DFT results

SrGaAl2Si (space group P-3m1), +2% uniaxial strain along [1-100] by PBEsol+D3(BJ) -> calculated band-gap energy 0.0 eV
ordered Sn0.5Si0.5C (space group P3m1), -2.4% (0001) biaxial strain by DFT-HSE06 -> calculated band-gap energy 1.6 eV
BiSbTe3 (space group P2/m), +2% uniaxial strain along [010] by HSEsol -> calculated band-gap energy 0.4 eV
cubic CsPbF3 (space group Pm-3m) by HSE06@PBE -> calculated band-gap energy 3.7 eV
Ge2IrPd (space group P21) by DFT-r2SCAN -> calculated band-gap energy 0.0 eV
Sr2MgMoO6 (space group I4/m) by DFT-PBE -> calculated band-gap energy 2.3 eV [lab value: band gap = 2.7 eV (powder, diffuse reflectance)]
zinc-blende AsGa (space group F-43m), -2% (110) biaxial strain by DFT-PBEsol -> calculated band-gap energy 0.5 eV [lab value: unstrained AsGa (cubic, F-43m): band gap = 1.42 eV (direct)]
Ge2HfN4 (space group Cc), +1% biaxial strain in the (100) plane by DFT-PBEsol -> calculated band-gap energy 1.4 eV
MnS (space group P63/mmc), sheared by +1.12% between the [1-100] and [0001] axes by DFT-PBE -> calculated band-gap energy 0.0 eV
Zn2SSe (space group R3m), +1.2% uniaxial strain along [0001] by PBE0@PBE -> calculated band-gap energy 3.2 eV
CdI2 (space group P42/nmc) by rVV10 -> calculated band-gap energy 1.7 eV [lab value: CdI2 (P63mc): band gap = 3.2 eV (an indirect gap, at an unstated temperature, by optical absorption, on a single crystal)]
Pb2ZrSnO6 (space group R3m), at 7.5 GPa by HSE06@PBE -> calculated band-gap energy 4.0 eV